As measured, GaPO4 (P3121) has an electronic permittivity of 2.57 (optical). As measured, GaPO4 (cristobalite type) has a refractive index of 1.56 (at 589 nm). Within r²SCAN+D3(BJ), CrVO4-type gallium orthophosphate [No. 63] is found to have a lowest q = 0 optical phonon frequency ν_opt (minus sign if imaginary) of 122.2 1/cm, an average ε_∞ of 3.099 and a polarization-averaged long-wavelength refractive index of 1.760.
Within DFT (PBEsol), Ge3 Si4 Sn1 [No. 8] is found to have a mean atomic volume of 23.3 Å3/atom.
Within PBEsol+SOC, intermetallic Ir2CoCuAl4 [No. 21] is found to have a density of states N(E) averaged over approximately E_F ± 0.2 eV of 0.601 states/eV per atom, a maximum site-projected spin moment of 0.985 μB and a largest magnitude of the atomic orbital moment μ_L of 0.083 μB.
Within r²SCAN+SOC, Y2BiSbS6 [Pm] (remark: doubtful) is found to have a hole conductivity effective mass (directional harmonic mean) of 0.760 mₑ.
Br1 H4 I1 Rb6 [No. 12] was studied in PET-OMat-S (machine-learned potential), where its mean atomic volume equals 34.5 Å3/atom.
Within optB88-vdW, Cu3VS4 (copper vanadium sulfide) [No. 215] is found to have a density of states N(E) averaged over approximately E_F ± 0.2 eV of 0.208 states/eV per atom.
LiBeP (lithium beryllium phosphide) [No. 166] was studied in WC, where its hole conductivity effective mass (directional harmonic mean) equals 0.334 mₑ.
TiAlSi (titanium aluminum silicide) [No. 63] was studied in hybrid DFT (HSE06), where its mean atomic volume equals 14.8 Å3/atom.
ScAl3N4 (scandium aluminum nitride) [No. 160] was studied in vdW-DF, where its mean atomic volume equals 11.9 Å3/atom.
Within PET-OMAD-S (machine-learned potential), intermetallic HfTa2Nb2 [No. 12] is found to have a mean atomic volume of 18.3 Å3/atom.
MgScCuSn [F-43m] was studied in r²SCAN+rVV10, where its enthalpy of formation equals -0.29 eV atom⁻¹.
Within PET-OMat-S (machine-learned potential), Au1 Ba4 Cu1 P4 Pd2 [No. 44] is found to have a bulk elastic modulus of 60 GPa.
Within DFT (PBEsol), As1 Ge2 P2 Sb1 Zn2 [No. 1] is found to have a hole conductivity effective mass (directional harmonic mean) of 0.105 mₑ, a shear modulus (VRH average) of 41.24 GPa, a Hill Young's modulus E_H of 103.4 GPa, a maximum zone-centre vibrational frequency of the computational cell of 360.1 1/cm, a formation energy referenced to the Cc phases of ZnGePAs and ZnGePSb of 10.84 meV per atom and a ν_VRH of 0.254.
As1 In4 P3 [No. 221] (+1% axial strain in the [110] direction) was studied in PET-OMat-S (machine-learned potential), where its mean atomic volume equals 21.9 Å3/atom.
Within sX-LDA, BiAsSe3 [R3m] (at 3 GPa) is found to have a calculated bandgap energy of 0.36 eV.
Zr2AgAl [P4/mmm] (+1% uniaxial strain along [110]) was studied in DFT (r2SCAN), where its avg. transverse strain ε_T equals -0.322 %.
Within r²SCAN+D3(BJ), As4 O7 [No. 2] is found to have a calculated E_g (direct) of 3.059 eV.
Within optPBE-vdW, Cu3Al3SiSe8 [P-4] is found to have an enthalpy of formation of -0.62 eV atom⁻¹.
Within DFT (r2SCAN), 3R-YCuO2 (-2% equibiaxial strain in (11-20)) is found to have a static dielectric constant of 10.1.
Within DFT (r2SCAN), intermetallic Sc2MnCo2Sn [No. 164] (remark: without LO-TO splitting) is found to have a highest Γ-point phonon frequency of 267 1/cm.
As measured, YVO4 (I41/amd) has a band gap of 3.7 eV (host lattice of activated phosphor). Within HISS+SOC, yttrium orthovanadate (YVO4) [No. 63] is found to have a calculated bandgap energy of 5.62 eV.
Au4 Ga1 La2 Sn1 Zn2 [No. 21] was studied in DFT (r2SCAN), where its enthalpy of formation equals -0.66 eV atom⁻¹.
intermetallic Zr2VIn3 [No. 166] was studied in PBEsol+SOC, where its density of states N(E) averaged over approximately E_F ± 0.2 eV equals 0.820 states/eV per atom, its maximum site-projected spin moment equals 1.022 μB and its largest magnitude of the atomic orbital moment μ_L equals 0.050 μB.
Within DFT (PBEsol), Mg4ZnCdSe6 (magnesium zinc cadmium selenide) [No. 12] is found to have a bulk elastic modulus of 68 GPa.